{"formula": "palladium aluminum gallium sulfide (Pd₄AlGaS₆)", "sg": "P1", "xc": "rSCAN", "near-Fermi-level density of states (DOS, window half-width ≈ 0.4 eV) [states/eV per atom]": 0.291}
{"formula": "Be2PN3", "sg": "Cmc21", "case": "Se substituting for N (next to 3 Be and 1 P), 1 in 18", "xc": "r2SCAN", "remark": "doubtful: two programs disagree under PBEsol", "substitution energy [eV]": 6.92}
{"formula": "calcium magnesium carbide (Ca₃MgC₆)", "sg": "Pm", "xc": "PET-MAD-S 1.6 (machine-learned potential)", "bulk modulus [GPa]": 75}
{"formula": "nickel gallium germanide (Ni₂GaGe₂)", "sg": "Pmmn", "case": "(100) facet, 8.0-Å-thick slab", "xc": "LDA", "near-Fermi-level density of states (DOS, window half-width ≈ 0.2 eV) [states/eV per atom]": 0.389}
{"formula": "molybdenum platinum nitride (MoPt₇N₁₆)", "sg": "P1", "case": "closely spaced dopants", "xc": "PBEsol", "remark": "doubtful: the moment doesn't fit the electron count, so bands are partly filled on this k-mesh", "net spin magnetization integrated over the cell [μ_B]": 1.839, "largest local magnetic moment (spin contribution) [μ_B]": 0.580}
{"formula": "orthorhombic silicon disulfide", "xc": "HSE06+D3", "a-axis lattice constant [angstrom]": 5.545, "unit cell dimension b [angstrom]": 10.15, "lattice constant c [angstrom]": 5.531, "experiment": "a = 5.564 Å (structure determination, on the paper's own axes)"}
{"formula": "calcium hexafluorozirconate", "sg": "Cmme", "case": "V_Ca⁰, 32-atom simulation cell", "xc": "r2SCAN", "computed largest energy gap near the Fermi level [eV]": 5.607, "computed highest occupied to lowest unoccupied eigenvalue gap [eV]": 1.144}
{"formula": "intermetallic LiNbIrAl", "sg": "F-43m", "case": "Li_Ir⁰, 32-atom simulation cell", "xc": "PBEsol", "computed highest occupied to lowest unoccupied eigenvalue gap [eV]": 0.000}
{"formula": "intermetallic MoNi₅", "sg": "P-62m", "case": "vanadium substitutional on Mo, site fraction 1/6", "xc": "PBEsol", "near-Fermi-level density of states (DOS, window half-width ≈ 0.4 eV) [states/eV per atom]": 1.138}
{"formula": "lanthanum platinum rhodium germanide (LaPtRhGe₂)", "sg": "P4/nmm", "xc": "r2SCAN", "E_form [eV per atom]": -1.03}
{"formula": "Pt₂Hf₂S₃Se₅", "sg": "Cm", "case": "free-standing 2D crystal, 1 layer thick", "xc": "HSE06+D3", "computed bandgap energy [eV]": 1.40}
{"formula": "half-Heusler MgNiSb", "sg": "F-43m", "xc": "LDA+SOC", "near-Fermi-level density of states (DOS, window half-width ≈ 0.4 eV) [states/eV per atom]": 0.478}
{"formula": "In₂CdGeN₄", "sg": "I-42m", "xc": "HSE06", "computed largest energy gap near the Fermi level [eV]": 1.168, "computed highest occupied to lowest unoccupied eigenvalue gap [eV]": 1.168}
{"formula": "(110) intermetallic MgAgBi surface", "sg": "F-43m", "case": "21.1-Å-thick slab", "xc": "HSEsol", "near-Fermi-level density of states (DOS, window half-width ≈ 0.2 eV) [states/eV per atom]": 0.133}
{"formula": "Ni3W", "sg": "Pm-3m", "xc": "r2SCAN", "net spin moment [Bohr magnetons per atom]": 0.49}
{"formula": "Zr7TaC4", "sg": "P3m1", "xc": "r2SCAN+SOC", "remark": "doubtful: it includes the strain energy of another functional's geometry", "E_form [eV per atom]": -0.71}